Simulation summary

r2SCAN predicts that orthorhombic YMoN₂ in Pnma, No. 62 has an atomic volume of 12 Å^3/atom.
r2SCAN+rVV10 gives orthorhombic Nd₂InTe in Cmcm, No. 63 an atomic volume of 31 Å^3/atom.
r2SCAN predicts that tetragonal Ba₅OS₄ in I4, No. 79 has an atomic volume of 31 Å^3/atom.
In the lab, NaYbSe2 (R-3m) shows a volume of 24.67 Å³/atom (298 K, diffraction). r2SCAN+rVV10 gives rhombohedral NaYbSe₂ in R-3m, No. 166 an atomic volume of 25 Å^3/atom.